DFT results

Calculations on HfPdAgZn (F-43m) with r2SCAN+rVV10 yield a N(E) within ~0.2 eV of EF of 0.571 states/eV per atom and an average Fermi velocity of 5.001 10⁵ m/s.
Calculations on As2 Ga1 In3 N2 (Cm) (under biaxial strain of +1% in the (010) plane) with DFT-HSE06 yield a calculated Eg of 0.00 eV.
With DFT-PBEsol, we obtain for Ga1 Mg1 Y1 Zn2 (I-4m2) an atomic volume of 18.8 Å^3/atom.
With DFT-r2SCAN, we obtain for TlCdRhI6 (P312) a ΔHf of -0.68 eV per atom.
Calculations on MoSbF6 (R-3) with PBEsol0 (remark: doubtful: it relaxed to a cell whose proportions differ from the given one's by over 8%) yield a minimum optical phonon frequency ω_min at the Γ point (imaginary modes negative) of 63.74 1/cm.
Calculations on Ag1 Al3 Ca1 Ge2 La2 (Amm2) with DFT-PBEsol (remark: without LO-TO splitting) yield a highest phonon wavenumber at q = 0 (without LO–TO splitting) of 264 1/cm.
With DFT-r2SCAN, we obtain for Co3 Cu1 Ni2 Pt6 (C2/m) a ρ of 15.77 g cm⁻³, a nearest-neighbor distance averaged over all atoms of 2.627 Å, a cell length a of 4.669 Å, a b-axis lattice constant of 8.088 Å, a c-axis length of 8.665 Å and a conventional unit cell angle β of 100.3 deg.
Calculations on Ba1 Br1 N1 Sr1 (R3m) with DFT-PBEsol (remark: doubtful) yield a directional harmonic mean hole mass ⟨1/mh*⟩⁻¹ of 7.228 m_e.
With SevenNet-0+D3(BJ) (machine-learned potential), we obtain for Br2 H3 I1 S3 Th3 (Cm) (remark: doubtful: it relaxed to a cell whose proportions differ from the given one's by over 8%) an incompressibility of 47 GPa.
Calculations on Cd3Nd (Fm-3m) with HSE12 (remark: not the ground state; doubtful: the run may have ended in a false, metastable or unconverged electronic or spin state) yield a magnetic moment of 1.01 μB/atom.
Calculations on Au1 Lu1 Si1 (P63mc) with DFT-HSE06 yield a ΔHf of -0.82 eV per atom.
Calculations on Ca1 O6 Os1 Ru1 (P312) (in the SrOsRuO6 lattice) with TASK (remark: doubtful) yield a maximum local spin moment of 2.019 μ_B.
Calculations on Mo1 Te6 V2 (C2/m) (uniaxial [010] strain of -0.75%) with r2SCAN+D3(BJ) yield an atomic volume of 24.9 Å^3/atom.
With PET-MAD-S 1.6 (machine-learned potential), we obtain for 9R-barium ruthenate (R-3m) (uniaxial strain ∥ [0001]: +1.6%, transverse dimensions constant) (remark: without LO-TO splitting) a highest phonon wavenumber at q = 0 (without LO–TO splitting) of 597 1/cm. Experimentally, unstrained BaRuO3 (9-layer polytype, R-3m) has a highest zone-centre phonon of 625 cm⁻¹ (single crystal, 300 K, Raman scattering).
Calculations on Al3 As6 B1 Ga1 In1 (Cm) with DFT-PBEsol (remark: doubtful: the gap is so narrow that the bands may be inverted) yield a directional harmonic mean hole mass ⟨1/mh*⟩⁻¹ of 0.166 m_e.
With DFT-r2SCAN, we obtain for Cu1 Hg2 In1 Se4 (I-4) (under biaxial strain of +1% in the (001) plane) (remark: without LO-TO splitting) a highest phonon wavenumber at q = 0 (without LO–TO splitting) of 206 1/cm.